First-principles data

- H2InI2Br3 (space group P1): r2SCAN+D3(BJ) electron effective mass 0.78 m_0
- ZrHfN2 (space group Pmmn): hybrid DFT (HSE06) (remark: doubtful: it includes the strain energy of another functional's geometry) ΔE_f -1.8 eV atom⁻¹
- V2Pd2C (space group R-3m): DFT (r2SCAN) ρ_ph(300 K) in the ab plane 20.31 micro-ohm cm, phonon-induced electrical resistivity in the c direction at 300 K 97.50 micro-ohm cm, λ 0.751, electron mean free path at 300 K 3.925 nm
- Ca2SnGeSe4 (space group P2/m): hybrid DFT (HSE06) lowest q = 0 optical phonon frequency ν_opt (minus sign if imaginary) -52.62 cm^-1
- Al3PNSb (space group P3m1): DFT (r2SCAN) lowest q = 0 optical phonon frequency ν_opt (minus sign if imaginary) 34.36 cm^-1
- HfZrTiS6 (space group Cm), -1.2% uniaxial strain along [010]: DD-RSH-CAM calculated minimum vertical band gap 1.483 eV
- rhombohedral LaAlO3 (space group R-3c): DFT (PBEsol) lowest q = 0 optical phonon frequency ν_opt (minus sign if imaginary) 28.19 cm^-1, ⟨ε_∞⟩ 4.781, direction-averaged n(0) 2.187, n_e − n_o -0.018; vs measured: electronic permittivity 4.51 (perovskite, single crystal, FTIR reflectivity with factorized TO-LO fit), refractive index 2 (at 1240 nm, spectroscopic ellipsometry)
- AgNi2InSb (space group P3m1), on the lattice of CoNi2InSb: DFT (r2SCAN) bulk resistivity × MFP, c direction 22.57 10⁻¹⁶ Ω m²
- Ti2PtNiSi2 (space group Pmn2_1), in the unit cell of Ti2PtPdSi2: TASK (remark: doubtful: the average over energy may be far from the value at the Fermi level itself, and can even change the other way) DOS within ~0.4 eV of E_F 0.413 states/eV per atom
- TaMo3S4Se4 (space group P3m1): GFN1-xTB (tight binding) (remark: doubtful: it relaxed to a cell whose proportions differ from the given one's by over 8%) volume per atom 19 Å³/atom
- RbKAuAs (space group Amm2): DFT (r2SCAN) (remark: doubtful) hole effective mass (harmonic mean over directions) 1.612 m_0
- YCu2As2 (space group P-3m1): PET-OMat-S (machine-learned potential) G_H 31.65 GPa, Young's modulus (Voigt–Reuss–Hill average) 84.86 GPa, C11 145.8 GPa, C12 60.30 GPa, C13 62.34 GPa, C33 138.0 GPa
- Rb2KInBr4 (space group P2/m), -1% uniaxial strain along [001]: WC calculated E_g 3.0 eV
- Zr4V3CrGe4 (space group C2/m): SevenNet-0 (machine-learned potential) bulk elastic modulus 141 GPa
- BeMn3Se4 (space group Cm): hybrid DFT (HSE06) magnetic moment per atom 0.0 μB per atom
- Lu2RhNi3 (space group R-3m): PET-OMat-S (machine-learned potential) bulk elastic modulus 135 GPa
- Ca3Y2LuRh6 (space group Cmmm): PET-OMAD-S (machine-learned potential) G_H 34.80 GPa, Young's modulus (Voigt–Reuss–Hill average) 92.06 GPa, ω_max(Γ) of the simulation cell 241.2 cm^-1, excess enthalpy over a mechanical mixture of P4/mmm CaYRh2 and P4/mmm CaLuRh2 3.294 meV per atom, Hill-averaged Poisson ratio 0.323, polycrystalline longitudinal elastic wave velocity v_l 4.099 km s⁻¹
- BaEu3Zn2 (space group P4mm): DFT (r2SCAN) aggregate shear-wave velocity V_S 1.533 km s⁻¹, Debye temperature derived from elastic moduli 155.9 K
- SrGeNb2O8 (space group C2/m), under biaxial strain of -1% in the (001) plane: DFT (r2SCAN) lowest q = 0 optical phonon frequency ν_opt (minus sign if imaginary) 53.55 cm^-1
- CsSnP (space group R3m): PBEsol+D3 ΔE_f -0.4 eV atom⁻¹
- YPd (space group Cmcm): hybrid DFT (HSE06) volume per atom 22 Å³/atom
- MgSeO4 (space group I-4), under biaxial strain of -1.5% in the (001) plane: r2SCAN+D4 ⟨ε_∞⟩ 2.124, direction-averaged n(0) 1.458, n_e − n_o 0.008
- Na2YInO4 (space group P2/m): vdW-DF2 (remark: without LO-TO splitting) highest optical phonon frequency at Γ 489 cm^-1
- Ti3S2O4 (space group C2/m): r2SCAN+rVV10 (remark: doubtful: it includes the strain energy of another functional's geometry) excess enthalpy over a mechanical mixture of P-3m1 TiS2 and P-3m1 TiO2 13.99 meV per atom